Simulation summary

NbW2MoCo8 in P-4m2, tetragonal / AM05 / DOS within ~0.4 eV of E_F: 1.662 states/eV per atom / spin polarization near E_F: -12.19 % / maximum spin magnetic moment on a single atom: 0.450 μ_B
indium monosulfide in Pnnm, orthorhombic, Sb_{In} defect, 1 in every 16 substituted / HSE / calculated largest gap near E_F: 0.784 eV / calculated E_LUMO − E_HOMO: 0.784 eV; vs observed: undoped InS (Pnnm): band gap 1.9 eV (single crystal, 300 K, optical measurements)
V2Pt3Zn(101) surface in P4/mmm, tetragonal, film 10.6 angstroms in thickness / GGA-PBEsol / average nearest-neighbor distance: 2.590 Å / film thickness (nucleus to nucleus): 9.559 Å / shortest interatomic distance: 2.433 Å
Ba2Rh(101) surface in P42/mnm, tetragonal, film 7.7 angstroms in thickness / r²SCAN / average nearest-neighbor distance: 2.747 Å / film thickness (nucleus to nucleus): 5.786 Å / shortest interatomic distance: 2.696 Å